Simulation summary

## tetragonal NH<sub>6</sub>AsO<sub>4</sub> (I-42d)
PBE0 results
formation energy: -0.92 eV/atom
experiment: formation enthalpy = -251.47 kcal/mol, or -0.90873 eV/atom (298 K)

## orthorhombic CuGeO<sub>3</sub> (Pmma)
HSEsol results
calculated least direct gap: 3.99 eV
experiment: CuGeO3 (dehydrated dioptase type, R-3): band gap = 3.47 eV (powder, 300 K, UV-VIS reflectance)

## orthorhombic CrAs
optB88-vdW results
volume: 15.8 Å³/atom
experiment: volume = 15.57 Å³/atom (diffraction)

## orthorhombic La<sub>4</sub>FeSb<sub>2</sub>Se<sub>10</sub> (Pbcm)
r2SCAN+rVV10 results
volume: 25.2 Å³/atom
experiment: volume = 25.19 Å³/atom (293 K, diffraction)

## calcite-type CoCO<sub>3</sub>
AM05 results
lattice constant a: 4.610 Å
lattice constant c: 14.708 Å
experiment: a = 4.658, c = 14.958 Å (calcite type (cobalticalcite), 299 K, X-ray diffraction)

## tetragonal Ba<sub>2</sub>TbNbO<sub>6</sub> (I4/m)
DFT-PBEsol results
formation energy: -3.18 eV/atom

## orthorhombic SnSe (Pnma)
vdW-DF-cx results
volume: 26.2 Å³/atom
experiment: SnSe (Fm-3m): volume = 27.27 Å³/atom (diffraction)

## rhombohedral Sb<sub>2</sub>Te<sub>3</sub> (R-3m)
r2SCANh results
Debye temperature: 148 K
experiment: Debye temperature = 160 K (approximate value)

## tetragonal BiOI (P4/nmm)
r2SCANh results
calculated least direct gap: 2.75 eV
experiment: smallest direct gap = 1.94 eV (298 K, optical absorption)

## orthorhombic CoGa<sub>2</sub>O<sub>4</sub> (Imma), lattice parameters and atomic positions from r2SCAN+U
B3LYP results
calculated band gap: 2.87 eV
experiment: CoGa2O4 (Fd-3m): optical gap = 3.55 eV (single crystal, melt-grown bulk, ellipsometry)

## layered perovskite Sr2RuO4 (I4/mmm)
DFT-PBE results
volume: 13.8 Å³/atom
experiment: volume = 13.60 Å³/atom (diffraction)

## hexagonal Ba<sub>4</sub>Ge<sub>3</sub>S<sub>9</sub>Cl<sub>2</sub> (P6<sub>3</sub>)
SCAN results
lattice constant a: 9.868 Å
lattice constant c: 12.131 Å
experiment: a = 9.82, c = 12.054 Å (hexagonal)